Computed values

* AlRu in P63/mmc: GGA-PBEsol K_0 207 GPa [expt.: AlRu (Pm-3m): bulk modulus 208 GPa]
* zincblende cadmium telluride: GGA-PBEsol volume 34 A^3/atom [expt.: volume 34.01 Å³/atom (diffraction)]
* HfMo2 in Fd-3m: r²SCAN enthalpy of formation -0.2 eV atom⁻¹ [expt.: formation enthalpy -19.2 kJ/mol (powder, high-temperature direct synthesis calorimetry)]
* indium in I4/mmm, under 1 GPa: WC product of resistivity and electron mean free path in the ab plane 6.686 10⁻¹⁶ Ω m², ρλ along the c-axis 7.499 10⁻¹⁶ Ω m²
* CaAl2Se4 in I-4: GGA-PBE calculated min. direct gap 3.022 eV
* half-Heusler ZrRuSb: PET-OMAD-S (machine-learned potential) (remark: without LO-TO splitting) top zone-centre optical mode 172 cm^-1
* calcite calcium carbonate in R-3c, under biaxial strain of +1.6% in the (0001) plane: GGA-PBEsol lowest zone-centre optic mode frequency (negative when imaginary) 102.6 cm^-1, average κ_L at room temperature 3.463 W m⁻¹ K⁻¹, in-plane (⊥ c) lattice thermal conductivity at room temperature 3.497 W m⁻¹ K⁻¹, c-axis component of the lattice thermal conductivity tensor at room temperature 3.396 W m⁻¹ K⁻¹, directionally averaged lattice thermal conductivity at room temperature without isotope scattering 3.476 W m⁻¹ K⁻¹ [expt.: unstrained CaCO3 (R-3c): thermal conductivity 4.64 W/(m K) (in the basal plane, 273 K); unstrained CaCO3 (calcite, R-3c): thermal conductivity 3.6 W/(m K) (average value), thermal conductivity 5.4 W/(m K) (single crystal, along c, 273 K)]
* wurtzite boron nitride: r2SCAN+D3(BJ) harmonic mean of the directional hole effective masses 0.667 m_e
* B2 AuZn in Pm-3m, +1% uniaxial strain along [111], other dimensions held: GGA-PBE lowest zone-centre optic mode frequency (negative when imaginary) 147.0 cm^-1
* BaLi5 in P6/mmm: GGA-PBEsol resistivity ρ at 300 K 51 μΩ cm
* Sc2AlN3 in P-3m1: DFT-LDA calculated min. direct gap 1.688 eV
* SiGe in Pmma: LAK enthalpy of formation 0.0 eV atom⁻¹